Within LDA, a vanadium-on-Ti substitution in C14 Laves phase TiFe$_{2}$ in P6$_{3}$/mmc, No. 194 (25% V doping) is found to have a cell parameter a of 4.562 Å, a c-axis lattice parameter of 7.504 Å, a mean dopant–neighbour distance over the 16 closest atoms of 2.699 Å and a relative change in mean atomic volume of -1.709 %.
HfTiGeSi$_{3}$ in C2, No. 5 was studied in r²SCAN, where its volume equals 15.5 Å^3/atom.
Within r²SCAN, AlInN2 in P-4m2 is found to have a VRH shear modulus G of 84.77 GPa, a Young's modulus (Voigt–Reuss–Hill average) of 218.6 GPa, an AlN–InN mixing energy (F-43m endmembers as reference) of 62.34 meV/atom, an isotropic Poisson ratio (VRH) of 0.289, an isotropic aggregate V$_{P}$ of 7.201 km/s and an aggregate shear-wave velocity V$_{S}$ of 3.921 km/s.
the NbVO$_{4}$ (110) surface in I4$_{1}$md, No. 109 (4.7 Å thick film) was studied in r²SCAN, where its net magnetic moment μ equals 0.33 μ_B/atom.
the AgTiGe (10-10) surface in P-62m, No. 189 (17.5 Å thick film) was studied in GGA-PBE, where its net magnetic moment μ equals 0.09 μ_B/atom.
Cd$_{4}$SnSiO$_{8}$ in C2/m, No. 12 was studied in GGA-PBEsol, where its Cd$_{2}$SnO$_{4}$–Cd$_{2}$SiO$_{4}$ mixing energy (Imma endmembers as reference) equals 19.02 meV/atom.
Within r²SCAN, O substituting for N (site 4 of 4) in In5AlN6 in R3 (16.7% O) is found to have a cell parameter a of 6.003 Å, a c-axis lattice parameter of 17.11 Å, a mean dopant–neighbour distance over the 4 closest atoms of 2.164 Å and a relative change in mean atomic volume of 1.493 %.
The (11-20) surface of Zr3MoN4 in P-6m2 (4.7 Å film) was studied in GGA-PBE, where its computed bandgap energy equals 0.00 eV.
Within GGA-PBE, a sheet of MoWS$_{4}$ is found to have an electron affinity of 4.01 eV.
Within AM05, B$_{Ge}$ (site 3 of 5) in SiGe$_{5}$N$_{8}$ in Pm, No. 6 (1 out of 10) (remark: doubtful) is found to have a net spin magnetic moment per cell of 0.214 μ_B and a largest single-site spin moment (m$_{max}$) of 0.143 μ_B.
Neutral Vac$_{Ti}$ in TiW in P2$_{1}$/m, No. 11 (32-atom supercell) was studied in r²SCAN, where its average nearest-neighbor outward relaxation at the defect site equals -0.038 Å and its largest displacement of a host atom equals 0.257 Å.
Within MACE-MPA-0 (machine-learned potential), NbFeCoSi in F-43m, No. 216 is found to have a heat of formation of -0.37 eV/atom.
Y substituting for Zr in ZrO2 in P42/nmc (1 in 8) was studied in revTPSS (remark: doubtful: it includes the strain energy of another functional's geometry), where its substitutional energy equals 2.16 eV.
Within HSE, the Lu$_{2}$YN$_{3}$ (010) surface in Immm, No. 71 (9.6 Å thick film) is found to have an ionisation energy of 3.65 eV.
Ni$_{6}$In$_{2}$BiSb in Pmm2, No. 25 was studied in GGA-PBE, where its density of states within about 0.4 eV of the Fermi energy equals 0.582 states/eV per atom.
The (001) surface of Fe3Ni2 in C2/m (16.5 Å film) was studied in WC (remark: doubtful: it includes the strain energy of another functional's geometry), where its surface energy equals 2.91 J m⁻².
Within GGA-PBEsol, scheelite zirconium germanate is found to have a cell parameter a of 4.868 Å, a c-axis lattice parameter of 10.54 Å, a density ρ of 6.059 g cm⁻³, an avg. NN distance r$_{NN}$ of 1.840 Å and a minimum distance between any two atoms of 1.781 Å. In experiments on it, a = 4.871, c = 10.57 Å (scheelite).
Within HSE, a sheet of HfS2 is found to have an ionisation energy of 7.01 eV.
Within GGA-PBEsol, neutral Vac$_{N}$ in epsilon-triiron nitride (24-atom supercell) is found to have an average nearest-neighbor outward relaxation at the defect site of -0.051 Å and a largest displacement of a host atom of 0.052 Å.
Neutral Vac$_{Na}$ in cubic sodium sulfide (48-atom supercell) was studied in GGA-PBEsol, where its net spin magnetic moment per cell equals 0.976 μ_B and its largest single-site spin moment (m$_{max}$) equals 0.064 μ_B.
Within WC, Si$_{3}$GeSn$_{2}$ in P3m1, No. 156 is found to have a density of states within about 0.4 eV of the Fermi energy of 0.059 states/eV per atom.
Al5InP4As2 in Cm was studied in r²SCAN+D3(BJ) (remark: doubtful: it includes the strain energy of another functional's geometry), where its heat of formation equals -0.60 eV/atom.
Within GGA-PBE, Eu$_{Ba}$ in Ba$_{2}$YCu$_{3}$O$_{8}$ in P4/mmm, No. 123 (1 out of 4) is found to have a substitutional energy of -1.44 eV.
Within GGA-PBEsol, the α-cristobalite germanium dioxide (001) surface (7.2 Å thick film) is found to have an ionisation energy of 8.03 eV.
Within GGA-PBEsol, epsilon-Bi2O3 in Pccn is found to have a volume of 17.5 Å^3/atom. In the lab, it shows a volume of 17.62 Å³/atom (293 K, diffraction).
Within GGA-PBE, In$_{Mg}$ in MgZnSe$_{2}$ in P-4m2, No. 115 (1 out of 8) is found to have a computed widest gap in the density of states around E$_{F}$ of 1.431 eV and a computed ε(lowest unoccupied) − ε(highest occupied) of 0.000 eV.
Within GGA-PBEsol, MgCd$_{2}$ZnSe$_{4}$ in I-4, No. 82 is found to have a heat of formation of -0.75 eV/atom.
Within GGA-PBEsol, the Pt$_{3}$Hg (111) surface in Pm-3m, No. 221 (6.9 Å thick film) is found to have a density of states within about 0.2 eV of the Fermi energy of 1.078 states/eV per atom.
Within r²SCAN, Al$_{3}$PAs$_{2}$ in I-4m2, No. 119 is found to have a heat of formation of -0.66 eV/atom.
Cs$_{4}$TeSe$_{5}$ in Cm, No. 8 was studied in revTPSS, where its average electron effective mass equals 0.53 m_e.
umangite (Cu$_{3}$Se$_{2}$) was studied in vdW-DF-C09, where its computed bandgap energy equals 0.00 eV.
Within GGA-PBEsol, Be$_{Ga}$ (site 2 of 6) in Ga$_{3}$As$_{2}$Sb in Cm, No. 8 (16.7% Be doping) is found to have a cell parameter a of 13.40 Å, a b of 4.006 Å, a mean dopant–neighbour distance over the 4 closest atoms of 2.324 Å and a relative change in mean atomic volume of -4.980 %.